Simulation summary

crystal, symmetry, functional, volume [Å³/atom], expt.
MgAgCl3, P-31m, LDA, 20.7, -
CeCuGe, P63/mmc, PBEsol, 19.6, volume 21.28 Å³/atom (diffraction)